We ran PET-OMat-S (machine-learned potential) on CaCu5-type LaCo5 [P6/mmm] (-1.5% uniaxial strain along [1-100]) and found that its V/N is 14.4 Å^3/atom. Experimentally, unstrained LaCo5 (P6/mmm) has a volume of 14.96 Å³/atom (diffraction).
When rutile-type ZrO2 [P42/mnm] (-2.4% biaxial strain in the (100) plane) is calculated with PET-OMat-S+D3(BJ) (machine-learned potential), the V/N is 12.7 Å^3/atom. In the lab, unstrained ZrO2 (P21/c) shows a volume of 11.70 Å³/atom (diffraction).
When a sheet of BiSb3Te6 is calculated with PBE, the electron band mass is 0.10 mₑ.
We ran SCAN on indium nitride and found that its V/N is 15.5 Å^3/atom. In the lab, InN (P63mc) shows a volume of 15.39 Å³/atom (diffraction).
We ran PET-OMAD-S (machine-learned potential) on fluorite magnesium fluoride [No. 225] (-1% [110] uniaxial strain) and found that its E(ε) − E(0) is 0.113 meV atom⁻¹ and its σ<sub>uniaxial</sub> (tensile > 0) is -0.395 GPa.
We ran PBE on intermetallic Mn<sub>6</sub>FeNi [No. 200] (remark: doubtful) and found that its a-axis length is 4.407 Å, its D<sub>calc</sub> is 8.615 g/cm³ and its mean NN distance is 2.260 Å.
When strontium titanium niobium oxide (Sr<sub>2</sub>TiNbO<sub>6</sub>) [No. 123] ((001) biaxial strain, ε = +3%) is calculated with WC, the DOS near E<sub>F</sub> (about ±0.2 eV) is 0.227 states/eV per atom.
When YBCO (YBa2Cu3O7) (+2% uniaxial strain along [100]) is calculated with r²SCAN, the a-axis length is 3.889 Å, the lattice constant b is 3.847 Å, the c-axis length is 11.57 Å, the D<sub>calc</sub> is 6.389 g/cm³, the mean NN distance is 2.085 Å and the shortest Y–neighbor distance in the first coordination shell is 2.396 Å. When YBa2Cu3O7 (Pmmm) is measured, a = 3.814, b = 3.881, c = 11.639 Å (diffraction, on the paper's own axes). When unstrained YBa2Cu3O7 (Pmmm) is measured, the density is 6.3 g/cm³.
When CsAgF<sub>3</sub> perovskite is calculated with PBE+D3(BJ), the calculated band gap is 0.00 eV.
When ordered Ge<sub>0.2</sub>Si<sub>0.8</sub> [No. 166] is calculated with PBEsol, the elastic constant C<sub>33</sub> is 184.5 GPa and the elastic constant C<sub>44</sub> is 54.08 GPa.
When intermetallic CoZn [No. 187] ((0001) biaxial strain, ε = +0.75%) is calculated with PBEsol, the a-axis length is 2.577 Å, the c-axis length is 4.080 Å, the D<sub>calc</sub> is 8.797 g/cm³, the mean NN distance is 2.525 Å, the shortest Co–neighbor distance in the first coordination shell is 2.525 Å and the longest Co bond length in the first coordination shell is 2.577 Å.
We ran r²SCAN on rock-salt silver bromide and found that its E<sub>form</sub> is -0.54 eV atom⁻¹. Experiment gives it a formation enthalpy of -100.37 kJ/mol, or -0.52013 eV/atom (298 K).